Simulation summary

According to PBE, magnesium mercury zinc telluride (MgHgZnTe3) (No. 156) ((0001) in-plane biaxial strain of -1.5%) (remark: without LO-TO splitting) has a maximum zone-center phonon frequency (no LO-TO splitting) of 258 cm⁻¹.
According to PBE, Al2 Ga2 Lu1 O12 Sc3 (No. 146) (remark: without LO-TO splitting) has a maximum zone-center phonon frequency (no LO-TO splitting) of 682 cm⁻¹.
According to PBEsol, GaAl intermetallic (No. 166) ((0001) in-plane biaxial strain of -2%) (remark: doubtful: the k-mesh, or the interpolation on it, may be too coarse; without LO-TO splitting) has a maximum zone-center phonon frequency (no LO-TO splitting) of 233 cm⁻¹.
At the GFN1-xTB (tight binding) level, wurtzite indium mononitride (No. 186) (remark: without LO-TO splitting) shows a maximum zone-center phonon frequency (no LO-TO splitting) of 432 cm⁻¹. Measurements on InN (F-43m) find a highest zone-centre phonon of 457 cm⁻¹ (film, Raman scattering).
At the MACE-MPA-0 (machine-learned potential) level, KLaTi2O6 (P4/mmm) (remark: without LO-TO splitting) shows a maximum zone-center phonon frequency (no LO-TO splitting) of 735 cm⁻¹.
At the PBEsol level, tetragonal zirconium(II) hydride (remark: without LO-TO splitting) shows a maximum zone-center phonon frequency (no LO-TO splitting) of 1304 cm⁻¹.
According to PBE, ScInN2 (R-3m) (+1.5% uniaxial strain along [0001]) (remark: without LO-TO splitting) has a maximum zone-center phonon frequency (no LO-TO splitting) of 557 cm⁻¹.
At the PBE+D3(BJ) level, rock-salt AgCl (Fm-3m) (+2% biaxial strain in the (001) plane) (remark: without LO-TO splitting) shows a maximum zone-center phonon frequency (no LO-TO splitting) of 144 cm⁻¹. In the lab, unstrained AgCl (Fm-3m) shows a highest zone-centre phonon of 105 cm⁻¹ (290 K, far-infrared reflection).
According to EAM (force field), Fe3Co5 intermetallic (No. 25) (remark: without LO-TO splitting) has a maximum zone-center phonon frequency (no LO-TO splitting) of 306 cm⁻¹.
According to PBEsol, Heusler LuCu2In (remark: without LO-TO splitting) has a maximum zone-center phonon frequency (no LO-TO splitting) of 174 cm⁻¹.
According to PBE+D3(BJ), Ga3 In1 S1 Se3 (No. 156) ([1-100] axis strained uniaxially by +4.5%) (remark: without LO-TO splitting) has a maximum zone-center phonon frequency (no LO-TO splitting) of 294 cm⁻¹.
At the PET-OMAD-S (machine-learned potential) level, Cd4 O4 Sb1 Y1 (No. 123) (at a pressure of 7.5 GPa) (remark: without LO-TO splitting) shows a maximum zone-center phonon frequency (no LO-TO splitting) of 460 cm⁻¹.
According to r2SCAN, trigonal tellurium (No. 154) (remark: without LO-TO splitting) has a maximum zone-center phonon frequency (no LO-TO splitting) of 142 cm⁻¹. Measurements on it find a highest zone-centre phonon of 142 cm⁻¹ (crystalline tellurium, Raman scattering).
At the SevenNet-0 (machine-learned potential) level, silver sodium beryllium fluoride (AgNaBeF4) (No. 173) (remark: without LO-TO splitting) shows a maximum zone-center phonon frequency (no LO-TO splitting) of 838 cm⁻¹.
At the PBEsol level, tin silicide (SnSi7) (No. 146) (at a pressure of 4.5 GPa) (remark: without LO-TO splitting) shows a maximum zone-center phonon frequency (no LO-TO splitting) of 501 cm⁻¹.
According to PBE+D3(BJ), Mo2 S1 Se3 (No. 164) (remark: without LO-TO splitting) has a maximum zone-center phonon frequency (no LO-TO splitting) of 433 cm⁻¹.